Compound	Space group	Functional	Result	experimental value
Cu$_2$S$_4$SiSr	I-42m	DFT (LDA)	cell volume per atom 19 Å3/atom	-
ordered HfS$_{0.5}$Se$_{1.5}$	Pm	rev-vdW-DF2	computed smallest direct gap 0.784 eV	HfS0.5Se1.5 (alloy, P-3m1): band gap = 1.35 eV (300 K, optical absorption edge)